{"formula": "cubic yttrium oxide", "sg": "Ia3̄", "case": "at 12 GPa", "xc": "SevenNet-0 (machine-learned potential)", "volume [Å³/atom]": 14, "expt.": "Y2O3 (Ia-3) at ambient pressure: volume = 14.90 Å³/atom (295 K, diffraction)"}
{"formula": "Mo2SSe2Te", "sg": "P3m1", "case": "+1.5% biaxial strain in the (0001) plane, other dimensions held", "xc": "GW (G₀W₀@PBE)", "remark": "doubtful", "calculated band gap [eV]": 0.4}
{"formula": "orthorhombic TaW₇", "sg": "Cmmm", "xc": "r²SCAN", "density [g/cm³]": 18.91, "mean distance to the nearest neighbour [Å]": 2.738, "lattice constant a [Å]": 3.179, "lattice constant b [Å]": 4.505, "lattice constant c [Å]": 18.00, "mean distance from the Ta site to its 8 nearest neighbours [Å]": 2.782}
{"formula": "tetragonal SnSi₂", "sg": "I4/mmm", "xc": "r²SCAN", "volume [Å³/atom]": 20}
{"formula": "tetragonal NaTaSO₂", "sg": "P4/mmm", "case": "-1% biaxial strain in the (110) plane", "xc": "LDA", "calculated band gap [eV]": 1.2}
{"formula": "monoclinic Ga₂NbSbO₈", "sg": "Cm", "xc": "PBEsol", "calculated smallest direct gap [eV]": 2.628}
{"formula": "tetragonal Mg₂ZrTiO₆", "sg": "P4mm", "xc": "PBE", "mean electron mass [m_e]": 0.50}
{"formula": "orthorhombic BaCaTi₂O₆", "sg": "Amm2", "xc": "PBEsol", "lattice constant a [Å]": 3.840, "lattice constant b [Å]": 7.667, "lattice constant c [Å]": 8.488, "density [g/cm³]": 4.906, "mean distance to the nearest neighbour [Å]": 1.998}